Simulation summary

TiRu2 [Fd-3m, cubic], fixed TiCo2 cell / SevenNet-0 (machine-learned potential) (remark: without LO-TO splitting) / highest-frequency Γ mode without LO–TO splitting: 466 cm^-1
SbAsTeSe2 [Cm, monoclinic] / rVV10 (remark: without LO-TO splitting) / highest-frequency Γ mode without LO–TO splitting: 212 cm^-1
ordered Ga0.8Al0.2P0.6As0.4 [R3m, rhombohedral] / GFN1-xTB (tight binding) (remark: without LO-TO splitting) / highest-frequency Γ mode without LO–TO splitting: 367 cm^-1
Zr3Mo [Immm, orthorhombic] / HSE03 (remark: without LO-TO splitting) / highest-frequency Γ mode without LO–TO splitting: 202 cm^-1
InS [Pnnm, orthorhombic], biaxial ε∥ = -4.5%, (010) plane / r2SCAN (remark: without LO-TO splitting) / highest-frequency Γ mode without LO–TO splitting: 332 cm^-1 [experimental value: unstrained InS (Pnnm): highest zone-centre phonon 317.6 cm⁻¹ (single crystal, 300 K, Raman scattering)]
In3As2P [I-4m2] / PBEsol (remark: without LO-TO splitting) / highest-frequency Γ mode without LO–TO splitting: 297 cm^-1
MgS [P42/mnm, tetragonal] / PBEsol (remark: without LO-TO splitting) / highest-frequency Γ mode without LO–TO splitting: 365 cm^-1 [experimental value: MgS (Fm-3m): highest zone-centre phonon 240 cm⁻¹ (infrared spectroscopy)]
Ti2GaGe3 [Amm2, orthorhombic], biaxial ε∥ = +1.6%, (001) plane / r2SCAN (remark: without LO-TO splitting) / highest-frequency Γ mode without LO–TO splitting: 281 cm^-1